AgMnCl3 (space group C2/m) by r²SCAN+U+rVV10 -> average volume per atom 22.4 Å³/atom
Cs3Sn3SiCl13 (space group R3) by HSEsol -> calculated bandgap energy 4.48 eV
PbBi2CuO5 (space group P-1) by r2SCAN -> density 8.08 g/cm3, energy relative to competing phases 48 meV per atom, cohesive energy per atom 3.96 eV/atom
WIBr2 (space group Cc) by r²SCAN+U -> density 6.00 g/cm3
BaMg4SiAs2 (space group P63/mmc) by r²SCAN+rVV10 -> average volume per atom 24.6 Å³/atom
EuTa4C3N2 (space group R-3m) by r2SCAN -> G 183 GPa, Young's modulus 451 GPa
Rb4Li2Gd3H11 (space group I4mm) by PBE -> average volume per atom 20.3 Å³/atom
UB (space group Cmcm) by PBE -> magnetic moment per atom 0.00 Bohr magnetons per atom
KFeO2 (space group I-4) by r²SCAN+U -> highest magnetic moment on any atom 3.70 μB, magnetic polarization J 0.00 T, magnetic energy difference ΔE = E_other − EFM (lowest-energy other order) -221 meV per magnetic atom [expt.: KFeO2 (Pbca): ordered moment 3.91 μB (for Fe, neutron powder diffraction)]
CsNb2O4 (space group Pmm2) by r2SCAN -> density 5.62 g/cm3, energy relative to competing phases 17 meV per atom, cohesive energy per atom 6.13 eV/atom, density of states at the Fermi level 0.30 per eV per atom
YTa4C5 (space group I4/m) by r2SCAN -> magnetic moment per atom 0.00 Bohr magnetons per atom
Cs2PbF6 (space group Fm-3m) by r2SCAN -> calculated direct gap Eg^dir 4.63 eV
HAsO3 (space group Cm) by r²SCAN+rVV10 -> calculated direct gap Eg^dir 3.55 eV
La2CrRuO6 (space group P21/c) by r2SCAN -> calculated bandgap energy 0.34 eV
Mn3Br8 (space group R-3m) by r²SCAN+rVV10 -> E_form -1.00 eV/atom
Gd4PdAs4 (space group R3m) by r2SCAN -> E_form -1.52 eV/atom
Tl3TiOBr5 (space group P1) by r²SCAN+rVV10 -> density 6.18 g/cm3, cohesive energy per atom 3.60 eV/atom
Cu4Au2O7 (space group C2) by r2SCAN -> density 7.87 g/cm3, energy relative to competing phases 61 meV per atom, cohesive energy per atom 3.73 eV/atom
CaZnO2 (space group I41/amd) by HSE06 -> average volume per atom 11.8 Å³/atom
LaCrO4Cl (space group C2/m) by G0W0 from HSE06 -> min. Eg^dir (G0W0, HSE06 start) 4.76 eV, Eg^dir − Eg (HSE06+G0W0) 0.37 eV
DyHTe (space group P-6m2) by PBE (remark: 4f moments left out) -> magnetic moment per atom 0.00 Bohr magnetons per atom
CS2 (space group Cmce) by r²SCAN+D4 -> magnetic moment per atom 0.00 Bohr magnetons per atom
Sc5B4N3 (space group P-3m1) by PBE -> compression modulus 193 GPa
K2HgSnTe4 (space group I-42m) by r2SCAN -> density 5.36 g/cm3, energy relative to competing phases -15 meV per atom, cohesive energy per atom 2.51 eV/atom